Computed values

PBE+D3(BJ) gives tin(IV) selenide (space group P-3m1, no. 164) (keeping the PtSe2 lattice) a mean nearest-neighbour distance of 2.649 Å and an average distance from the Sn site to its 6 nearest neighbors of 2.649 Å.
GGA-PBEsol gives a free-standing 2D crystal of molybdenum(IV) sulfide (biaxially strained in plane by +1.6%) (remark: without LO-TO splitting) a highest-frequency Γ mode without LO–TO splitting of 465 cm-1.
PBE+D3(BJ) gives ordered GaTe0.5Se0.5 (space group P-6m2, no. 187) (uniaxial strain ∥ [1-100]: -1%) a cell volume per atom of 27 Å3/atom.
GGA-PBEsol predicts that Hf2Ti6CN3 (space group C2/m, no. 12) has a DOS within ~0.4 eV of EF of 0.529 states/eV per atom.
LDA predicts that Rb2Hf2O5 (space group P4/mmm, no. 123) has a ΔEf of -3.3 eV per atom.
WC predicts that AuFeC2O6 (space group R-3) (remark: not the ground state; doubtful: it includes the strain energy of another functional's geometry) has a ΔEf of -1.0 eV per atom.
PET-OMat-S (machine-learned potential) gives ordered Sn0.125Si0.375Ge0.5 (space group Pmm2, no. 25) (-1% (001) biaxial strain) a lowest zone-center optical phonon frequency (negative if imaginary) of 58.18 cm-1.
GGA-PBEsol predicts that PbO (space group P63/mmc) has a ΔEf of -0.9 eV per atom. When PbO (phase not stated) is measured, the formation enthalpy is -217.32 kJ/mol (298.15 K).
PET-OMat-S (machine-learned potential) predicts that Hf2SiRuN4 (space group Pmmm) has a ΔEf of -0.8 eV per atom.
rSCAN predicts that 6H-silicon carbide (space group P6_3mc, no. 186) (starting from P63mc structure 2) has a cell volume per atom of 10 Å3/atom. Experiment gives it a volume of 10.36 Å³/atom (6-layer polytype, diffraction).
GGA-PBEsol predicts that ScInN2 (space group R-3m) (+1% biaxial strain in the (11-20) plane) has a computed E_gap of 1.7 eV.
LDA gives WS2 (space group P63/mmc) (on the lattice of WSe2) a Voigt–Reuss–Hill shear modulus of 27.44 GPa, a Young's modulus (Voigt–Reuss–Hill average) of 62.18 GPa, an elastic modulus C11 of 187.7 GPa, an elastic modulus C12 of 42.37 GPa and an elastic modulus C13 of -4.36 GPa. Experiment gives WS2 (P63/mmc) a Young's modulus of 302.4 GPa (monolayer).
WC gives TiGeO4 (space group Pmmm) (-2% uniaxial strain along [100]) an average electron effective mass of 0.50 m_e.
PBE+D3(BJ) predicts that ZrMoSe2Te2 (space group Pm) has a calculated density of 6.986 g/cc, a mean nearest-neighbour distance of 2.652 Å, a lattice parameter a of 6.132 Å, a b of 3.538 Å, a lattice parameter c of 13.27 Å and a β (conventional cell) of 97.68 °.
GGA-PBEsol gives a free-standing 2D crystal of vanadium disulfide a DOS spin polarization near EF of -0.51 % and an average in-plane Young's modulus Y2D of 98.82 N/m.
HSE06@PBE gives a free-standing 2D crystal of BiSbTe3 a computed E_gap of 1.3 eV.
GGA-PBE predicts that NaLi3Ta2Nb2O12 (space group Cm) (+1.5% biaxial strain in the (001) plane) has a cell volume per atom of 15 Å3/atom.
HSE06@PBE predicts that ordered MgS0.5Se0.5 (space group Pmn2_1, no. 31) has a computed minimum direct band gap of 3.584 eV.
WC predicts that InGa4P5 (space group Imm2) (+4.5% uniaxial strain along [100]) has an average electron effective mass of 0.07 m_e.
r²SCAN+rVV10 predicts that ordered Sc0.8Ga0.2N (space group Immm, no. 71) has a hole effective mass (harmonic mean over directions) of 0.424 m_e.
HSE predicts that a free-standing 2D crystal of cuprous chloride has a computed E_gap of 3.3 eV.
GGA-PBEsol gives Si5C3Ge2 (space group I-4m2, no. 119) (-1.5% (001) biaxial strain) a DOS within ~0.2 eV of EF of 0.234 states/eV per atom, a strain energy Es of 3.876 meV atom⁻¹ and a mean in-plane stress σ∥ (positive = tensile) of -3.189 GPa.
GGA-PBEsol gives CuAl7 (space group C2/m, no. 12) (at a pressure of 1.5 GPa) a DOS within ~0.2 eV of EF of 0.371 states/eV per atom.
PBE+D3(BJ) predicts that BiTaS2Se2 (space group Cm, no. 8) (uniaxial strain ∥ [010]: -3%) has a largest S–ligand distance in the first coordination shell of 2.813 Å and an average lateral strain of 0.891 %.
AM05 predicts that Li8HfO6 (space group R-3, no. 148) ((0001)-plane biaxial strain: +1.6%, cell clamped out of plane) (remark: doubtful: it includes the strain energy of another functional's geometry) has a strain energy Es of 1.520 meV atom⁻¹.
GGA-PBEsol predicts that CuBiC2O6 (space group R-3) has a ΔEf of -1.2 eV per atom.
PET-OMat-S (machine-learned potential) predicts that AgBSe2 (space group Cm, no. 8) (at a pressure of 5 GPa) has a cell volume per atom of 19 Å3/atom.
GGA-PBE predicts that SnSi2C3 (space group P3m1, no. 156) (remark: doubtful: it includes the strain energy of another functional's geometry) has a ΔEf of 0.7 eV per atom.
PBE+D4 predicts that ordered InP0.8As0.2 (space group I-4m2, no. 119) (-0.75% (001) biaxial strain) has a computed E_gap of 0.3 eV.
GGA-PBEsol predicts that AlGa2As3 (space group P3m1, no. 156) has a bulk elastic modulus of 70 GPa.
GGA-PBE gives SnSi3 (space group P-4m2) (+2% biaxial strain in the (110) plane, other dimensions held) a lowest zone-center optical phonon frequency (negative if imaginary) of 104.6 cm-1.
GGA-PBEsol predicts that ordered Mg0.5Zn0.5SnO3 (space group R3, no. 146) ((0001)-plane biaxial strain: +3.6%, cell clamped out of plane) (remark: doubtful) has a strain energy Es of 34.88 meV atom⁻¹.